Compound & Space group & Method & Volume [Å³ per atom] & experiment \\
\hline
cubic Laves phase Ir2Gd & - & rev-vdW-DF2 & 18.1 & volume = 17.93 Å³/atom (diffraction) \\
rock-salt NaF & - & OFR2 & 12.1 & volume = 12.44 Å³/atom (303 K, diffraction) \\
hexagonal MnCsBr3 & P6_3/mmc, No. 194 & PBE+D3 & 32.1 & volume = 32.76 Å³/atom (diffraction) \\
orthorhombic Lu7CsSe11 & Cmce, No. 64 & revPBE+D3 & 27.4 & volume = 28.19 Å³/atom (293 K, diffraction) \\
cubic Laves phase Al2Y & - & vdW-DF-cx & 20.0 & - \\
hauerite (MnS2) & - & DFT (PBEsol) & 13.4 & volume = 18.76 Å³/atom (diffraction) \\
ZrSe3 & P21/m & revPBE+D3 & 22.2 & volume = 23.89 Å³/atom (diffraction) \\
cubic AlHfAu2 & Fm-3m, No. 225 & r2SCAN meta-GGA & 17.7 & - \\